{"formula": "V2MoO8", "sg": "C2/m", "case": "at 8 GPa", "xc": "PET-OMAD-S (machine-learned potential)", "volume per atom [Å^3/atom]": 11.9, "lab value": "V2MoO8 (Cmm2) at ambient pressure: volume 13.18 Å³/atom (diffraction)"}
{"formula": "Al5Ga3PAs7", "sg": "Pm, No. 6", "case": "under uniaxial strain of -0.8% in the [001] direction", "xc": "DFT-PBEsol", "average electron effective mass [m₀]": 0.13}
{"formula": "CrCsP2S7", "sg": "C2, No. 5", "xc": "DFT-PBEsol", "total magnetic moment per atom [μB/atom]": 0.27}
{"formula": "Nb3TaAsP3", "sg": "Cm, No. 8", "case": "under biaxial strain of -3% in the (001) plane", "xc": "DFT-r2SCAN", "theoretical band gap E_g [eV]": 0.00}
{"formula": "Sn2ZnMgO6", "sg": "R3, No. 146", "xc": "DFT-PBEsol", "directionally averaged hole effective mass (harmonic mean) [m₀]": 1.808}
{"formula": "CuRh4Sc5", "sg": "P4/mmm, No. 123", "case": "with the lattice vectors of Sc5Co4Cu", "xc": "DFT-PBEsol", "average nearest-neighbour interatomic distance [Å]": 2.687, "average distance from the Rh site to its 8 nearest neighbors [Å]": 2.689}
{"formula": "ZrHfCd2N4", "sg": "P2/m, No. 10", "case": "with the lattice vectors of Mg2HfZrN4", "xc": "DFT-HSE06", "B_0 [GPa]": 316}
{"formula": "SnAuCu6", "sg": "P-6m2, No. 187", "xc": "DFT-PBEsol", "E_f [eV per atom]": -0.03}
{"formula": "cubic ZrBaO3", "sg": "Pm-3m, No. 221", "case": "initialized in Pm-3m symmetry", "xc": "DFT-PBEsol", "volume per atom [Å^3/atom]": 14.6, "lab value": "volume 14.73 Å³/atom (diffraction)"}
{"formula": "HfCoGe", "sg": "Pnma", "case": "+1.5% uniaxial strain along [010]", "xc": "PET-OMAD-S (machine-learned potential)", "volume per atom [Å^3/atom]": 14.8}
{"formula": "Al5In2P3As4", "sg": "R3m, No. 160", "case": "at 2 GPa", "xc": "SCAN", "directionally averaged hole effective mass (harmonic mean) [m₀]": 0.278}
{"formula": "Pd12AuSn3", "sg": "P4/mmm", "xc": "optPBE-vdW", "theoretical band gap E_g [eV]": 0.00}
{"formula": "Sn2CoCu4S7", "sg": "C2, No. 5", "xc": "ωB97X", "remark": "not the ground state", "theoretical band gap E_g [eV]": 5.72}
{"formula": "Cd3S2Se", "sg": "P-4m2, No. 115", "xc": "DFT-HSE06", "E_f [eV per atom]": -0.74}
{"formula": "CaGeSeO6", "sg": "P312, No. 149", "xc": "SevenNet-l3i5 (machine-learned potential)", "elastic modulus C44 [GPa]": 40.77, "Poisson's ratio from the Hill-averaged bulk and shear moduli": 0.292, "v_L (polycrystal) [km s⁻¹]": 6.406, "shear sound speed (polycrystalline) [km s⁻¹]": 3.475, "elastic Debye temperature θ_D [K]": 501.9}
{"formula": "Te2SeSO8", "sg": "Cm, No. 8", "xc": "MN15", "theoretical minimum direct band gap [eV]": 6.259}
{"formula": "ZrNiLa2O6", "sg": "R-3, No. 148", "xc": "PBEsol+DMFT", "remark": "not the ground state", "max. long-lived d moment (PM state) [μ_B]": 1.865, "largest equal-time local magnetic moment of any d shell [μ_B]": 1.906}
{"formula": "W2AlC", "sg": "P63/mmc", "case": "+3.38% shear strain between [11-20] and [0001]", "xc": "TM", "theoretical band gap E_g [eV]": 0.00}
{"formula": "LiPt2Mn", "sg": "Fm-3m, No. 225", "xc": "DFT-PBEsol", "remark": "not the ground state", "B_0 [GPa]": 156}
{"formula": "Bi2SnHg", "sg": "Pm-3m, No. 221", "xc": "HISS", "remark": "doubtful: it includes the strain energy of another functional's geometry", "energy relative to the Fm-3m ordering [meV/atom]": 3.169}
{"formula": "LaScPd2InGa", "sg": "Cm", "xc": "DFT-PBEsol", "volume per atom [Å^3/atom]": 20.5}
{"formula": "SnCd4SiO8", "sg": "P2/m, No. 10", "xc": "evGW@r2SCAN", "theoretical minimum direct band gap [eV]": 2.394}
{"formula": "Mo6Cr5Nb", "sg": "Immm, No. 71", "xc": "DFT-r2SCAN", "volume per atom [Å^3/atom]": 14.1}
{"formula": "ordered CdSe0.2Te0.8", "sg": "I-4, No. 82", "xc": "DFT-r2SCAN", "average electron effective mass [m₀]": 0.09}